Ba2In2O5 [Ima2]
functional: PBEsol
cell parameter a: 16.61 Å
unit-cell parameter b: 6.133 Å
c: 5.959 Å
density: 6.393 g/cm³
⟨d$_{NN}$⟩: 2.210 Å
minimum first-shell distance around O: 2.042 Å
experiment: a = 16.754, b = 6.105, c = 5.973 Å (diffraction, on the paper's own axes)

Dy$_2$FeIr$_2$Cu$_4$ [R$\bar{3}$m]
functional: PBE
cell parameter a: 5.220 Å
c: 37.40 Å

La$_3$Sc$_2$N$_5$ [C2/m], at 3 GPa
functional: PBEsol
cell parameter a: 11.72 Å
unit-cell parameter b: 3.441 Å
c: 8.539 Å
density: 6.397 g/cm³
⟨d$_{NN}$⟩: 2.330 Å
minimum first-shell distance around Sc: 2.214 Å

Mn$_2$PCl [R3m]
functional: PBE
cell parameter a: 3.703 Å
c: 18.09 Å
density: 4.089 g/cm³
⟨d$_{NN}$⟩: 2.515 Å

trigonal Se [P3221], -2.25% uniaxial strain along [11-20]
functional: PBE+D3(BJ)
cell parameter a: 4.058 Å
c: 5.156 Å
density: 5.431 g/cm³
⟨d$_{NN}$⟩: 2.447 Å
minimum first-shell distance around Se: 2.444 Å
first-shell Se bond distance (max.): 2.451 Å
experiment: unstrained Se (hexagonal, P3121): density 4.808 g/cm³ (299 K); unstrained Se (γ, hexagonal, P3121): a = 4.36 Å

W$_5$Mo$_2$ [Fmmm], +2.4% uniaxial strain along [010]
functional: r2SCAN
cell parameter a: 3.144 Å
unit-cell parameter b: 4.586 Å
c: 31.07 Å
density: 16.47 g/cm³
⟨d$_{NN}$⟩: 2.717 Å
minimum first-shell distance around W: 2.713 Å

Mo$_6$Co$_7$ [R$\bar{3}$m], +0.8% biaxial strain in the (0001) plane
functional: PBEsol
cell parameter a: 4.725 Å
c: 25.00 Å
density: 10.18 g/cm³
⟨d$_{NN}$⟩: 2.452 Å
minimum first-shell distance around Mo: 2.479 Å
first-shell Mo bond distance (max.): 3.005 Å
experiment: unstrained Mo6Co7 (rhombohedral, R-3m): a = 4.762, c = 25.617 Å (X-ray diffraction)

TiSi2C3 [I-4m2], -2% biaxial strain in the (001) plane
functional: PBE
cell parameter a: 3.101 Å
c: 13.89 Å
density: 3.482 g/cm³
⟨d$_{NN}$⟩: 1.911 Å
minimum first-shell distance around Ti: 2.018 Å
first-shell Ti bond distance (max.): 2.018 Å

GeSiP$_2$ [Cm], +1.5% biaxial strain in the (010) plane
functional: PBEsol
cell parameter a: 6.612 Å
unit-cell parameter b: 3.434 Å
c: 6.633 Å
density: 3.981 g/cm³
⟨d$_{NN}$⟩: 2.362 Å
minimum first-shell distance around Si: 2.330 Å

Pb$_3$ZrTi$_2$O$_9$ [P4mm], +1% biaxial strain in the (001) plane
functional: PBEsol
cell parameter a: 3.993 Å
c: 12.39 Å
density: 8.010 g/cm³
⟨d$_{NN}$⟩: 2.053 Å
minimum first-shell distance around Ti: 1.773 Å
first-shell Ti bond distance (max.): 2.010 Å

Li$_8$HfO$_6$ [R$\bar{3}$], +3% uniaxial strain along [0001]
functional: PBE
cell parameter a: 5.456 Å
c: 15.95 Å
density: 3.998 g/cm³
⟨d$_{NN}$⟩: 1.945 Å
minimum first-shell distance around Li: 1.897 Å
first-shell Li bond distance (max.): 2.145 Å

IrCo$_2$ [P3m1], at 6 GPa
functional: PBE
cell parameter a: 2.624 Å
c: 12.18 Å
density: 14.18 g/cm³
⟨d$_{NN}$⟩: 2.506 Å
minimum first-shell distance around Ir: 2.568 Å
first-shell Ir bond distance (max.): 2.624 Å

Sn$_3$HfF$_{10}$ [Pmmm]
functional: PBE
cell parameter a: 3.779 Å
unit-cell parameter b: 6.878 Å
c: 7.568 Å
density: 6.117 g/cm³
⟨d$_{NN}$⟩: 2.338 Å

4H-tin disulfide
functional: r2SCAN+D3(BJ)
cell parameter a: 3.658 Å
c: 11.90 Å
density: 4.403 g/cm³
⟨d$_{NN}$⟩: 2.569 Å
experiment: a = 3.65, c = 11.8 Å (berndtite-4H); SnS2 (berndtite, P-3m1): density 4.5 g/cm³ (synthetic)

Ta$_2$NbWAl$_{12}$ [Pmmm]
functional: PBEsol
cell parameter a: 3.829 Å
unit-cell parameter b: 7.616 Å
c: 8.452 Å
density: 6.484 g/cm³
⟨d$_{NN}$⟩: 2.695 Å
minimum first-shell distance around W: 2.679 Å

Ca4HfN4 [P-1], +1% biaxial strain in the (100) plane
functional: r2SCAN
cell parameter a: 6.086 Å
unit-cell parameter b: 6.170 Å
c: 9.360 Å
density: 4.272 g/cm³
⟨d$_{NN}$⟩: 2.230 Å
minimum first-shell distance around N: 2.052 Å

GeBiGaTe4 [R3m], +1% biaxial strain in the (0001) plane
functional: rev-vdW-DF2
cell parameter a: 4.269 Å
c: 39.71 Å
density: 6.850 g/cm³
⟨d$_{NN}$⟩: 2.951 Å
minimum first-shell distance around Bi: 3.063 Å
first-shell Bi bond distance (max.): 3.271 Å

1T-HfSe2 [P-3m1], -1% biaxial strain in the (0001) plane
functional: PBE+D3(BJ)
cell parameter a: 3.679 Å
c: 6.089 Å
density: 7.829 g/cm³
⟨d$_{NN}$⟩: 2.661 Å
minimum first-shell distance around Se: 2.661 Å
first-shell Se bond distance (max.): 2.661 Å
experiment: unstrained HfSe2 (CdI2 type, P-3m1): a = 3.744 Å; unstrained HfSe2 (P-3m1): density 7.46 g/cm³

InAl$_5$P$_2$As$_4$ [Pmm2], -1.2% biaxial strain in the (010) plane
functional: PBEsol
cell parameter a: 3.963 Å
unit-cell parameter b: 4.053 Å
c: 16.82 Å
density: 3.757 g/cm³
⟨d$_{NN}$⟩: 2.422 Å
minimum first-shell distance around In: 2.520 Å

TaNb$_2$N$_3$ [Amm2], -2% uniaxial strain along [100]
functional: PBE
cell parameter a: 5.475 Å
unit-cell parameter b: 2.991 Å
c: 15.55 Å
density: 10.67 g/cm³
⟨d$_{NN}$⟩: 2.198 Å
minimum first-shell distance around N: 2.190 Å

Tl3CeF6 [Fm-3m], P = 1 GPa
functional: PBEsol
cell parameter a: 9.566 Å
density: 6.580 g/cm³
⟨d$_{NN}$⟩: 2.485 Å
minimum first-shell distance around Ce: 2.215 Å
first-shell Ce bond distance (max.): 2.215 Å
relative volume change: -2.862 %

Si$_3$GeSn$_2$ [Imm2], +1.5% uniaxial strain along [010]
functional: PBEsol
cell parameter a: 4.065 Å
unit-cell parameter b: 4.201 Å
c: 17.54 Å
density: 4.372 g/cm³
⟨d$_{NN}$⟩: 2.473 Å
minimum first-shell distance around Si: 2.402 Å

BiSbSTe$_2$ [R3m], -1.2% biaxial strain in the (0001) plane
functional: PBE+D3(BJ)
cell parameter a: 4.147 Å
c: 29.30 Å
density: 7.057 g/cm³
⟨d$_{NN}$⟩: 2.916 Å
minimum first-shell distance around Bi: 3.017 Å
first-shell Bi bond distance (max.): 3.271 Å

LaNiSnH$_2$ [P6$_3$/mmc], -1.5% uniaxial strain along [0001]
functional: PBE
cell parameter a: 4.458 Å
c: 8.600 Å
density: 7.143 g/cm³
⟨d$_{NN}$⟩: 2.000 Å
minimum first-shell distance around H: 1.597 Å
first-shell H bond distance (max.): 1.597 Å

Sn$_3$GeO$_8$ [C2/m], -0.8% uniaxial strain along [010]
functional: PBEsol
cell parameter a: 9.340 Å
unit-cell parameter b: 6.228 Å
c: 4.725 Å
density: 6.728 g/cm³
⟨d$_{NN}$⟩: 1.966 Å
minimum first-shell distance around Sn: 2.025 Å

Cu$_2$InGaSe$_4$ [I$\bar{4}$], +2% biaxial strain in the (001) plane
functional: PBE
cell parameter a: 5.889 Å
c: 11.29 Å
density: 5.325 g/cm³
⟨d$_{NN}$⟩: 2.483 Å
minimum first-shell distance around In: 2.651 Å
first-shell In bond distance (max.): 2.651 Å

Ta4VC5 [R-3m], +1% biaxial strain in the (0001) plane
functional: PBE
cell parameter a: 3.168 Å
c: 37.81 Å
density: 12.65 g/cm³
⟨d$_{NN}$⟩: 2.210 Å
minimum first-shell distance around V: 2.164 Å
first-shell V bond distance (max.): 2.164 Å

Cu2O [Pn-3m], +2% biaxial strain in the (111) plane
functional: PBE
cell parameter a: 4.308 Å
density: 5.954 g/cm³
⟨d$_{NN}$⟩: 1.864 Å
minimum first-shell distance around Cu: 1.859 Å
first-shell Cu bond distance (max.): 1.869 Å
ε$_{zz}$ (z normal to the (111) plane): -3.411 %
experiment: unstrained Cu2O (Pn-3m): a = 4.263 Å, density 6 g/cm³ (293 to 298 K)

potassium hexabromostannate (K$_2$SnBr$_6$) [P2$_1$/c], -1% biaxial strain in the (001) plane
functional: r2SCAN
cell parameter a: 7.383 Å
unit-cell parameter b: 7.621 Å
c: 12.91 Å
density: 3.744 g/cm³
⟨d$_{NN}$⟩: 2.785 Å
minimum first-shell distance around Sn: 2.624 Å
experiment: K2SnBr6 (P21/c): a = 7.435, b = 7.437 Å (single crystal, single-crystal X-ray diffraction, on the paper's own axes); unstrained K2SnBr6 (phase not stated): density 3.783 g/cm³

NbWO$_5$ [I4mm], at 2 GPa
functional: PBE
cell parameter a: 5.263 Å
c: 9.285 Å
density: 4.607 g/cm³
⟨d$_{NN}$⟩: 1.873 Å
minimum first-shell distance around Nb: 1.908 Å
first-shell Nb bond distance (max.): 1.944 Å

ZrCl4 [P2/c], at 8 GPa
functional: r2SCAN+D3(BJ)
cell parameter a: 5.787 Å
unit-cell parameter b: 6.684 Å
c: 5.849 Å
density: 3.616 g/cm³
⟨d$_{NN}$⟩: 2.359 Å
minimum first-shell distance around Zr: 2.296 Å
experiment: ZrCl4 (P2/c): a = 6.361, b = 7.407, c = 6.256 Å (X-ray diffraction, on the paper's own axes); ZrCl4 (monoclinic, P2/c) at ambient pressure: density 2.8 g/cm³

VFeS$_2$F$_2$ [Pmm2]
functional: rev-vdW-DF2
cell parameter a: 3.109 Å
unit-cell parameter b: 4.637 Å
c: 5.993 Å
density: 4.016 g/cm³
⟨d$_{NN}$⟩: 2.111 Å
minimum first-shell distance around S: 2.275 Å